Simulation summary

formula	symmetry	system	measured	functional	remark	result
CsKNa2S2	P4mm	-	-	r²SCAN	-	electron band mass 0.32 m0
Hg2Zn4S3Se3	P3m1	-	-	HSE	-	average volume per atom 23.5 A^3/atom
Co3Ni5	P2/m	-	-	optB88-vdW	-	electronic density of states near the Fermi level (within about 0.4 eV) 1.236 states/eV per atom; near-EF spin polarization -65.24 %; max. atomic spin moment ms 1.648 Bohr magnetons
AuHS	Aem2	-	-	HSE06+D3(BJ)	-	average volume per atom 17.4 A^3/atom
Y2ZnGeO6	R3	-	-	optB86b-vdW	-	electron band mass 0.48 m0
LuC3O6H3	R3m	-	-	HSE06+BSE	doubtful	exciton binding energy (lowest direct state) 1.968 eV; lowest optically allowed excitonic transition energy 5.186 eV; BSE refractive index at 589 nm 1.813
calcium nitride bromide	R3m	-	-	DFT-LDA	doubtful: it includes the strain energy of another functional's geometry	heat of formation -1.71 eV atom⁻¹
Pd2Ni4Zn5Cd	I4/mmm	-	-	r2SCAN+rVV10	-	electronic density of states near the Fermi level (within about 0.4 eV) 0.352 states/eV per atom; mixing enthalpy with respect to P4/mmm PdNi2Zn3 and P4/mmm PdNi2Cd3 24.76 meV/atom
Mg2LaCu	F-43m	-	-	DFT-LDA	-	electronic density of states near the Fermi level (within about 0.2 eV) 0.399 states/eV per atom; mean magnitude of the group velocity on the Fermi surface 3.774 10⁵ m/s
KTaF6	R-3	-	-	DD-PBE0	-	calculated band gap Eg 13.80 eV
Ta2VN3	Cm	lattice fixed to that of Ta2NbN3	-	r²SCAN	-	electronic density of states near the Fermi level (within about 0.2 eV) 0.063 states/eV per atom
BaNi	P6_3/mmc	-	-	HSE	-	lowest zone-centre optic mode frequency (negative when imaginary) 52.38 cm⁻¹
CdMgS2	Pmn21	+2.4% uniaxial strain along [001]	-	GGA-PBEsol	without LO-TO splitting	ω_max(Γ) 347 cm⁻¹
TiZnB	P-3m1	-	-	r²SCAN	-	D_calc 5.537 g/cm3; average nearest-neighbor distance ⟨dNN⟩ 2.250 Å; a-axis lattice constant 2.986 Å; lattice constant c 9.636 Å; mean Zn-site bond distance (CN = 12) 2.870 Å
YAl3O6	R3	+2.25% axial strain in the [0001] direction	-	r2SCAN+D3(BJ)	-	lowest zone-centre optic mode frequency (negative when imaginary) 169.4 cm⁻¹; average high-frequency dielectric constant 3.469; direction-averaged n(0) 1.863; optical birefringence (extraordinary minus ordinary) -0.029
MgZn3O4	P-43m	pressure: 2 GPa	MgZn3O4 (alloy, P63mc): band gap 3.83 eV (film, optical absorption)	DD-r2SCANH	-	calculated Eg (direct) 3.906 eV
Rh4Ni	Immm	-	-	r²SCAN	-	lowest zone-centre optic mode frequency (negative when imaginary) 117.6 cm⁻¹
TiV3C2	P3m1	-	-	SevenNet-0 (machine-learned potential)	-	bulk modulus K 163 GPa
Ta2AuAl	Cmm2	lattice fixed to that of Ta2AuZn	-	r²SCAN	-	average nearest-neighbor distance ⟨dNN⟩ 2.741 Å; mean Al-site bond distance (CN = 12) 2.836 Å
Ta4GaC2P	P-6m2	-	-	r²SCAN	-	average volume per atom 13.9 A^3/atom
LiTiPtTl	F-43m	-	-	MACE-MPA-0 (machine-learned potential)	-	GH 49.96 GPa; Young's modulus E in the Hill approximation 133.8 GPa; c11 171.9 GPa; c12 122.7 GPa; c44 80.01 GPa; polycrystalline Poisson's ratio ν (Hill average) 0.340
Ba5Sb2OTe	P4/mmm	-	-	WC	doubtful: it includes the strain energy of another functional's geometry	heat of formation -1.56 eV atom⁻¹
Y2VAsO8	I-4m2	-	-	r2SCAN+D3(BJ)-ATM	-	hole effective mass mh* harmonically averaged over directions 3.808 m0
B2AsN	P-4m2	pressure: 4 GPa	-	r²SCAN	-	average volume per atom 9.4 A^3/atom